Calculations on GeSi2O6 in C222 with hybrid DFT (HSE06) yield a calculated min. direct gap of 6.388 eV.
With DFT (LDA), we obtain for orthorhombic YScAl2N4 in Pmm2, No. 25 (-1% biaxial strain in the (001) plane) an effective mass of electrons of 0.34 mₑ.
With DFT-PBEsol, we obtain for Ba2PbP2 in Cmc21 a mean atomic volume of 31.2 Å³ per atom.
Calculations on trigonal Sn2GeTe3 in P-3m1, No. 164 (-2% biaxial strain in the (0001) plane) with MACE-MPA-0 (machine-learned potential) yield a strain energy of 4.231 meV per atom and a mean biaxial stress (tension positive) of -1.119 GPa.
With LDA (VWN), we obtain for orthorhombic La3NbO7 in Cmcm, No. 63 (remark: doubtful) an effective mass of electrons of 1.46 mₑ.
Calculations on Li2TaNbO6 in R-3 with SCAN (remark: doubtful: it includes the strain energy of another functional's geometry) yield an E_form of -2.91 eV per atom.
Calculations on V3C2F in P-4m2 (-2.4% biaxial strain in the (001) plane) with DFT-PBE yield a mean atomic volume of 10.1 Å³ per atom.
Calculations on rhombohedral Bi2FeNiO6 in R3, No. 146 with DFT-PBEsol yield a net spin moment of 0.40 Bohr magnetons per atom.
As measured, CrCl3 (R-3) has a = 6 Å (FeCl3 type). As measured, CrCl3 (hexagonal) has a density of 2.87 g/cm³ (298 K). With rVV10, we obtain for rhombohedral chromium(III) chloride in R-3, No. 148 a volumetric mass density of 2.963 g/cm3, a mean nearest-neighbour distance of 2.365 Å, a unit cell dimension a of 5.983 Å, a lattice parameter c of 17.17 Å and an avg. NN distance at the Cr site (6 neighbors) of 2.366 Å.
Calculations on a sheet of SbVTe4 (+3% uniaxial strain in its plane, at right angles to a shortest lattice vector) with DFT-PBE (remark: doubtful) yield a strain energy of 5.880 meV per atom.
With PET-OMat-S (machine-learned potential), we obtain for rhombohedral InAlO3 in R-3c, No. 167 a mean atomic volume of 10.3 Å³ per atom.
With DFT-PBE, we obtain for an ultrathin sheet of MoSeTe (+1.5% uniaxial strain in its plane, at right angles to a shortest lattice vector) (remark: doubtful) a valence band maximum below the vacuum level of 5.52 eV.
With DFT (LDA), we obtain for monoclinic SnPbSi in Cm, No. 8 (on the lattice of SnGeSi) an electronic density of states near the Fermi level (within about 0.2 eV) of 0.037 states/eV per atom.
With CHGNet 0.3.0 (machine-learned potential), we obtain for orthorhombic SnPb3S4 in Cmmm, No. 65 (at 2 GPa) (remark: without LO-TO splitting) an ω_max(Γ) of 222 cm-1.
With PBEsol+D3(BJ), we obtain for Al2AsSb in R3m (+1.2% shear strain between [0001] and [1-100]) a calculated band gap of 0.58 eV.
In the lab, TiO2 (anatase, I41/amd) shows a smallest direct gap of 3.98 eV (experiment quoted from earlier work). Calculations on fluorite titanium dioxide in Fm-3m, No. 225 with GW (G₀W₀@PBE) yield a calculated min. direct gap of 2.872 eV.
Calculations on tetragonal CuLi2F3 in I4/mmm, No. 139 with DFT-PBE yield an E_form of -2.17 eV per atom.
With PBE+D3(BJ), we obtain for monoclinic Mo2S3Se in Pm, No. 6 a mean atomic volume of 17.9 Å³ per atom.
Calculations on Mo3Ag in Pm-3n with EAM (force field) yield a VRH shear modulus G of 113.5 GPa, an isotropic Young's modulus in the Voigt–Reuss–Hill (VRH) scheme of 295.8 GPa, a c11 of 440.2 GPa, a c12 of 154.1 GPa and a c44 of 97.21 GPa.
Calculations on B1 potassium fluoride with optB88-vdW (remark: doubtful) yield a direction-averaged hole mass mh (harmonic mean) of 2.730 mₑ.
Calculations on Zn5S3SeTe in Imm2 (-0.5% biaxial strain in the (001) plane) with DFT-PBEsol yield a mean atomic volume of 21.4 Å³ per atom.
In the lab, PVO4 (Cmcm) shows a = 5.232, b = 7.774, c = 6.285 Å (X-ray diffraction, on the paper's own axes). Calculations on CrVO4-type PVO4 in Cmcm, No. 63 (-3.6% uniaxial strain along [100]) with DFT-PBE (remark: not the ground state) yield a unit cell dimension a of 5.071 Å, a b-axis length of 8.011 Å, a lattice parameter c of 6.523 Å, a volumetric mass density of 3.658 g/cm3, a mean nearest-neighbour distance of 1.612 Å and a shortest V–X distance (X in the first shell) of 1.933 Å.
With DFT-PBEsol, we obtain for monoclinic Hf3Nb3CN5 in P2/m, No. 10 an electronic density of states near the Fermi level (within about 0.4 eV) of 0.343 states/eV per atom.
Calculations on cubic nickel disilicide in Fm-3m, No. 225 (-1% uniaxial strain along [110]) with GFN1-xTB (tight binding) (remark: without LO-TO splitting) yield an ω_max(Γ) of 211 cm-1.
Calculations on TaCr4C5 in R-3m (no spin) with DFT-PBEsol yield a unit cell dimension a of 2.943 Å, a lattice parameter c of 35.02 Å, a volumetric mass density of 8.515 g/cm3 and a mean nearest-neighbour distance of 2.035 Å.
With DFT-PBE, we obtain for an ultrathin sheet of tungsten diselenide an electron affinity χ of 3.55 eV.
Calculations on orthorhombic CaPbSn2O6 in Pmm2, No. 25 with DFT (LDA) (remark: doubtful: it includes the strain energy of another functional's geometry) yield an E_form of -2.08 eV per atom.
Calculations on B2 ScRu in Pm-3m, No. 221 (-3.6% uniaxial strain along [001], other dimensions held) with WC yield a calculated band gap of 0.00 eV.
With DFT-PBEsol, we obtain for Ga3Al3P2As4 in P3m1 (+1.12% shear strain between [1-100] and [0001]) a direction-averaged hole mass mh (harmonic mean) of 0.194 mₑ, a strain energy of 0.295 meV per atom and a σ_shear of 0.383 GPa.
Calculations on TaSbSe5 in Cmcm with DFT-PBE yield a mean atomic volume of 47.7 Å³ per atom.
Calculations on an ultrathin sheet of Ge2MnSe4 with DFT (LDA) yield a net spin moment of 0.38 Bohr magnetons per atom.
Calculations on orthorhombic SrYIr4C4 in F222, No. 22 with DFT-PBE yield an electronic density of states near the Fermi level (within about 0.2 eV) of 0.441 states/eV per atom.